{"formula": "NiS", "sg": "Cmcm, no. 63", "xc": "r²SCAN", "mass density [g/cm^3]": 5.34, "formation energy with respect to competing phases [meV/atom]": 126, "crystal binding energy relative to isolated atoms [eV atom⁻¹]": 4.16, "DOS at the Fermi level [per eV per atom]": 0.48, "measured": "NiS (millerite, R3m): density 5.5 g/cm³ (given as specific gravity); NiS (phase not stated): cohesive energy 797 kJ/mol (heats of formation)"}
{"formula": "orthorhombic perovskite SrHfO3", "sg": "Pnma, no. 62", "xc": "HSE06", "calculated minimum direct band gap [eV]": 5.87, "calculated band gap in the presence of spin-orbit coupling [eV]": 5.76, "mass density [g/cm^3]": 7.64, "formation energy with respect to competing phases [meV/atom]": -46, "measured": "density 7.6 g/cm³ (orthorhombic perovskite); SrHfO3 (Pnma): band gap 6.1 eV (film, spectroscopic ellipsometry)"}
{"formula": "Th2ZrO6", "sg": "Immm", "xc": "r²SCAN", "shear modulus [GPa]": 87, "Young's modulus [GPa]": 230}
{"formula": "zinc-blende LiBr", "xc": "RPA on RPBE's orbitals, for r2SCAN+rVV10's lowest face", "RPA surface energy [J m-2]": 0.26}
{"formula": "Gd2Si2O7", "sg": "P-1, no. 2", "case": "(01-1) surface plane", "xc": "r²SCAN", "E_surf [J m-2]": 1.16}
{"formula": "Ti9Fe4Ir3Bi2", "sg": "P4mm, no. 99", "xc": "r²SCAN", "volume per atom [A^3/atom]": 16.5}
{"formula": "B-Ta2O5", "xc": "PBEsol", "heat of formation [eV atom⁻¹]": -2.89, "measured": "Ta2O5 (phase not stated): formation enthalpy -2100 kJ/mol (298 K)"}
{"formula": "Cs4Ni2Te5S", "sg": "P1", "xc": "r2SCAN+rVV10", "bulk modulus B0 [GPa]": 20}
{"formula": "α-Ti2O3", "xc": "HSE06", "heat of formation [eV atom⁻¹]": -3.06, "measured": "formation enthalpy -1521.6 kJ/mol, or -3.1541 eV/atom (298 K)"}
{"formula": "Cd2In2Te5", "sg": "C2, no. 5", "xc": "r2SCAN+rVV10", "bulk modulus B0 [GPa]": 31}
{"formula": "BaLa2GeS2", "sg": "P-3m1, no. 164", "xc": "HSE06", "calculated band gap Eg [eV]": 0.00}
{"formula": "NaZr3Nb6N6S6", "sg": "P-31m, no. 162", "xc": "a learned potential, on a structure that the potential relaxed and DFT didn't", "volume of the MLFF-optimized structure without DFT optimization [A^3/atom]": 15.14, "formation energy from a machine-learning potential on its own relaxed structure without DFT relaxation [eV atom⁻¹]": -1.493, "MLIP energy above competing phases (MLIP-relaxed structure, no DFT relaxation) [meV/atom]": 18}
{"formula": "Ta5N6", "sg": "P63/mcm, no. 193", "xc": "r²SCAN", "bulk modulus B0 [GPa]": 309, "measured": "bulk modulus 287 GPa (powder, synchrotron XRD in a diamond anvil cell to 41 GPa)"}
{"formula": "CuIn5Al4F30", "sg": "P-1, no. 2", "xc": "HSE06", "calculated band gap Eg [eV]": 4.16}
{"formula": "Ge3I4Br2", "sg": "Fdd2", "xc": "evGW0 from r2SCAN", "lowest direct quasiparticle bandgap at the evGW₀ level [eV]": 3.36}
{"formula": "C15 HfZn2", "sg": "Fd-3m, no. 227", "xc": "r²SCAN", "maximum local magnetic moment [μ_B]": 0.61, "volume magnetization μ0M [T]": 0.25, "abs((N_↑ − N_↓)/(N_↑ + N_↓)) at EF [%]": 5, "energy of the lowest non-ferromagnetic order relative to the ferromagnetic state [meV per magnetic atom]": 39}